Computed values

Formula; Space group; Case; Theory; Volume [Å³/atom]; measured
Cd2BeO3; P-421m; -; DFT (r2SCAN); 11; -
LaRhSb (lanthanum rhodium antimonide); Pnma, No. 62; -; DFT (r2SCAN); 24; -
MgSO3·5H2O; P1; -; r²SCAN+rVV10; 9; -
hexagonal tungsten bronze-type aluminum fluoride; -; -; DFT (r2SCAN); 12; volume = 12.36 Å³/atom (diffraction)
Zr₂RuO₆ (zirconium ruthenium oxide); Pbcn, No. 60; -; DFT (r2SCAN); 12; -
germanium nitride; Pnma, No. 62; -; DFT (r2SCAN); 12; -
Si₃S₇; P2₁/c, No. 14; -; r²SCAN+rVV10; 24; -
Co3Pd5; P4/mmm; -; DFT (r2SCAN); 14; -
LiSc2O3; Cmmm; -; DFT (r2SCAN); 10; -
Pt₃AgO (platinum silver oxide); Pm, No. 6; -; DFT (r2SCAN); 15; -
KBa₂Mn₂As₃ (potassium barium manganese arsenide); Cmcm, No. 63; -; DFT (r2SCAN); 28; -
SnSi₃ (tin silicide); P2/m, No. 10; -; DFT (r2SCAN); 24; -
FeWO4Cl; P4/nmm; -; r²SCAN+U+rVV10; 16; -
Ti₂FeCo₂Sb₃ (titanium iron cobalt antimonide); P3m1, No. 156; -; DFT (r2SCAN); 18; -
chromium vanadate; Cc, No. 9; -; r²SCAN+U; 10; CrVO4 (Cmcm): volume = 11.38 Å³/atom (diffraction)
Ge3Si; Pmma; -; DFT (r2SCAN); 22; -
Nb₄Mn₆ZnAl intermetallic; P3̄m1, No. 164; -; DFT (r2SCAN); 15; -
IrTa₂O₇ (iridium tantalum oxide); Pnna, No. 52; -; r²SCAN+rVV10; 12; -
Li₆O₂(O₂); P2₁/c, No. 14; -; DFT (r2SCAN); 8; -
thulium(III) sulfide; Pnma, No. 62; -; r²SCANh; 21; Tm2S3 (R-3c): volume = 24.11 Å³/atom (diffraction)
Y₄TiSb₅ (yttrium titanium antimonide); P3̄m1, No. 164; -; r²SCAN+rVV10; 28; -
Ba₂MnO₄ (barium manganese oxide); I4/mmm, No. 139; -; r²SCAN+U; 15; -
cupric oxide; Pbam, No. 55; -; r²SCAN+U; 10; CuO (C2/c): volume = 10.13 Å³/atom (diffraction)
TiNbMn4; P63mc; no spin; DFT (r2SCAN); 13; -